Calculated properties

According to PBEsol, Sc2AlN3 (#36) has a computed band gap of 0.71 eV. At the r2SCAN level, zincblende indium monobismuthide shows a computed band gap of 0.00 eV. At the HSE06 level, ordered PbSe0.8Te0.2 (#12) shows a computed band gap of 0.78 eV. According to HSE06@PBE, the (11-20) surface of delafossite silver aluminum oxide (#166) (8.7 Å film) has a computed band gap of 2.67 eV. Measurements on bulk AgAlO2 (R-3m) find an optical gap of 3.6 eV (powder, diffuse reflectance). At the r2SCAN+D3(BJ) level, a two-dimensional (2D) nanosheet of Ti2Te2P (#166) (2 layers) shows a computed band gap of 0.00 eV. Experiment gives bulk Ti2Te2P (rhombohedral tetradymite type, R-3m) a band gap of 0 eV (metallic, no gap). At the PBEsol level, GaAlSe3 (#9) shows a computed band gap of 1.19 eV. According to vdW-DF-cx, WMoVS6 (#8) has a computed band gap of 0.00 eV. At the PBE0@PBE level, the (110) surface of zinc-blende SiGe (F-43m) (9.9 Å film, hydrogen-capped) shows a computed band gap of 2.44 eV. When Si0.5Ge0.5 (alloy, amorphous) is measured, the optical gap is 1.43 eV (film, hydrogenated a-Si,Ge:H, about 50 at.% Ge, magnetron sputtered, Tauc plot).